With r2SCAN, we obtain for KCdBi (P4/nmm) a volume of 34 A^3/atom.
With WC, we obtain for ZrTiSi2 (Pmmm) an electronic density of states near the Fermi level (within about 0.2 eV) of 0.522 states/eV per atom and an average electron speed at the Fermi level of 4.406 10⁵ m/s.
With rSCAN, we obtain for Ga6Al2NP7 (Pm) a theoretical Eg (direct) of 1.043 eV.
With HSE06, we obtain for BaSrZr2O6 (Amm2) (ε_[001] = -2.4%, uniaxial) a theoretical Eg (direct) of 4.969 eV.
Calculations on 6H-perovskite LiBa3Ru2O9 with PBE (remark: not the ground state; doubtful) yield a magnetic moment of 0.3 Bohr magnetons per atom.
With r2SCAN, we obtain for SiGe5N8 (I-4) (+2% biaxial strain in the (001) plane) a conduction-band effective mass of 0.23 m_e.
Calculations on WMoS4 (R3m) (biaxially strained by +2.25% in the (0001) plane) with PBE+D3(BJ) yield a conduction-band effective mass of 0.61 m_e.
With PET-OMAD-S (machine-learned potential), we obtain for WGe2 (I4/mmm) (remark: without LO-TO splitting) a highest optical phonon frequency at Γ of 259 cm⁻¹.
With PBE+D3(BJ), we obtain for TiS2 (P-3m1) (biaxially strained by +3% in the (0001) plane, cell otherwise fixed) a mean nearest-neighbour distance of 2.435 Å, a min. Ti–1NN distance of 2.435 Å and a longest Ti bond length in the first coordination shell of 2.435 Å.
Calculations on wurtzite InAs (P63mc) with LDA (remark: doubtful) yield a single-crystal elastic constant C44 of 22.01 GPa, an isotropic Poisson ratio (VRH) of 0.307, a Vickers hardness (empirical model) of 3.981 GPa, a polycrystalline P-wave velocity of 4.073 km/s, a polycrystalline shear wave velocity of 2.151 km/s and a Debye temperature from elastic constants of 236.8 K. Measurements on InAs (F-43m) find a Poisson's ratio of 0.28 (polycrystal), a Knoop hardness of 3.8 GPa, a longitudinal speed of sound of 4.28 km/s, a transverse speed of sound of 2.35 km/s and a Debye temperature of 249 K (bulk value).
With LDA, we obtain for ZnSnN2 (P-6m2) a volume of 14 A^3/atom.
Calculations on Mg3CdZn4O8 (Pm) with PBEsol (remark: doubtful: the differences between the cells may be largely numerical noise or rounding) yield a mh* (harmonic average over directions) of 0.745 m_e.